crystal  space group  system  method  remark  maximum zone-center phonon frequency (no LO-TO splitting) [cm-1]  expt.
tetragonal molybdenum(IV) oxide  -  strained +1.2% in shear between [110] and [001]  r2SCAN  without LO-TO splitting  604  MoO2 (monoclinic, P21/c): highest zone-centre phonon 740 cm⁻¹ (film, Raman spectroscopy)
tetragonal AgZn2InO4 (silver zinc indium oxide)  I-42m, tetragonal  uniaxially strained by -1% along [110]  PBEsol  without LO-TO splitting  555  -
orthorhombic cadmium diphosphide  Pna2_1, orthorhombic  -  PET-OMAD-S (machine-learned potential)  without LO-TO splitting  458  CdP2 (P43212): highest zone-centre phonon 465.7 cm⁻¹ (single crystal, infrared reflectance)
monoclinic elemental iodine  P2/c, monoclinic  +2% biaxial strain parallel to (001), zero out-of-plane strain  rVV10  without LO-TO splitting  136  unstrained I (Cmce): highest zone-centre phonon 189.7 cm⁻¹ (Raman spectroscopy)
NbSi3C3Sn  Pm  -  r2SCAN  without LO-TO splitting  835  -
orthorhombic Y-Ni-Ag compound Y2NiAg  Amm2, orthorhombic  using the Y2PtAg cell parameters  r2SCAN  without LO-TO splitting  171  -
trigonal Mg3ZnSi2O8  P-3m1, trigonal  -  r2SCAN  without LO-TO splitting  986  -
tetragonal Sc-Rh-Pd compound ScRhPd2  P4/mmm, tetragonal  -  PBEsol  without LO-TO splitting  233  -
tetragonal V-Cu-Au compound VCuAu2  I-4m2, tetragonal  -  r2SCAN  not the ground state; without LO-TO splitting  194  -
orthorhombic AgInC4P2N2  Cmm2, orthorhombic  -  r2SCAN  without LO-TO splitting  2272  -
rhombohedral Ge2SnN4  R3m, rhombohedral  -  PBEsol  without LO-TO splitting  841  -
orthorhombic lithium metastannate  Cmmm, orthorhombic  -  WC  without LO-TO splitting  599  -
tetragonal ordered Ca5Mg0.5Cd0.5  I4/mmm, tetragonal  -  PBEsol  without LO-TO splitting  206  -
Ba2ZnSi  R3m  -  PBEsol  without LO-TO splitting  293  -
tetragonal Hf4GaSi (hafnium gallium silicide)  I422, tetragonal  -  PBEsol  without LO-TO splitting  313  -
rhombohedral Ba-Cu-Zn-In compound BaCuZnIn  R3m, rhombohedral  -  PET-OMAD-S (machine-learned potential)  without LO-TO splitting  175  -